{"compound": "Co3Mo", "space_group": "P-6m2, #187", "method": "rVV10", "formation energy [eV per atom]": 0.2, "measured": "Co3Mo (P63/mmc): formation enthalpy = -21.2 kJ/mol (298 K, solid-electrolyte emf data)"}
{"compound": "SnHf3O8", "space_group": "P-4m2, #115", "method": "r²SCAN", "formation energy [eV per atom]": -3.3}
{"compound": "PbSb2O6-type manganese(II) antimonate", "method": "r²SCAN", "formation energy [eV per atom]": -1.7}
{"compound": "Ni6SnFe", "space_group": "P4/mmm, #123", "method": "SOGGA", "remark": "doubtful: it includes the strain energy of another functional's geometry", "formation energy [eV per atom]": -0.2}
{"compound": "ZrMo6P4", "space_group": "P-6m2", "method": "SevenNet-0 (machine-learned potential)", "formation energy [eV per atom]": -0.8}
{"compound": "TiLi2N2", "space_group": "P-3m1, #164", "method": "r²SCAN+SOC", "formation energy [eV per atom]": -1.2}
{"compound": "AlGa2B2As5", "space_group": "P1, #1", "method": "MACE-MPA-0 (machine-learned potential)", "formation energy [eV per atom]": -0.1}
{"compound": "Ga2BaGeO6", "space_group": "R3, #146", "system": "R3 ordered phase, 33% dissimilar pairs", "method": "WC", "remark": "doubtful: it includes the strain energy of another functional's geometry", "formation energy [eV per atom]": -2.1}
{"compound": "Al5Rh2Ti", "space_group": "Cm, #8", "method": "HSE06", "formation energy [eV per atom]": -0.7}
{"compound": "Cu3AsS4", "space_group": "Pc, #7", "method": "OFR2", "remark": "doubtful: it includes the strain energy of another functional's geometry", "formation energy [eV per atom]": -0.2, "measured": "Cu3AsS4 (enargite, Pmn21): formation enthalpy = -179 kJ/mol (298.15 K)"}
{"compound": "ordered Sn0.5Ge0.5Se2", "space_group": "C2/m, #12", "method": "rev-vdW-DF2", "formation energy [eV per atom]": -0.2}
{"compound": "C6H2B2Cl2Se4", "space_group": "P-1, #2", "method": "mBEEF", "remark": "doubtful: it includes the strain energy of another functional's geometry", "formation energy [eV per atom]": -0.2}
{"compound": "WNb2SiGe5", "space_group": "C2, #5", "method": "LDA", "remark": "doubtful: it includes the strain energy of another functional's geometry", "formation energy [eV per atom]": -0.3}
{"compound": "OsMnTa2", "space_group": "P4/mmm, #123", "method": "SOGGA", "formation energy [eV per atom]": -0.3}
{"compound": "ordered SnVS0.5Se3.5", "space_group": "P3m1, #156", "method": "rev-vdW-DF2", "formation energy [eV per atom]": -0.3}
{"compound": "CoRh", "space_group": "C2/m, #12", "method": "MACE-MPA-0 (machine-learned potential)", "formation energy [eV per atom]": 0.1}
{"compound": "SrCa2Ni9", "space_group": "R-3m", "method": "MACE-MPA-0 (machine-learned potential)", "formation energy [eV per atom]": -0.1}
{"compound": "C12H18Cd2Cl4N6Se2", "space_group": "P-1, #2", "method": "r²SCAN+D4", "remark": "doubtful: it includes the strain energy of another functional's geometry", "formation energy [eV per atom]": -0.3}
{"compound": "CoTi7", "space_group": "Pm-3, #200", "method": "mBEEF", "formation energy [eV per atom]": 0.1}
{"compound": "zirconium monosulfide", "space_group": "P-62m, #189", "method": "HSE06", "remark": "doubtful: it includes the strain energy of another functional's geometry", "formation energy [eV per atom]": -1.5}
{"compound": "Co4RhRuSc2C2", "space_group": "I4/mmm, #139", "method": "SOGGA", "remark": "doubtful: it includes the strain energy of another functional's geometry", "formation energy [eV per atom]": -0.3}
{"compound": "ordered Mg0.5Cd0.25Zn0.25S", "space_group": "Cm, #8", "system": "ordered variant in Cm", "method": "r²SCAN", "formation energy [eV per atom]": -1.3}
{"compound": "Al5CoCu4", "space_group": "P4/mmm, #123", "method": "r²SCAN", "formation energy [eV per atom]": -0.3}
{"compound": "Mg2SnSiN4", "space_group": "Aem2", "method": "PBEsol+D3(BJ)", "remark": "doubtful: it includes the strain energy of another functional's geometry", "formation energy [eV per atom]": -1.0}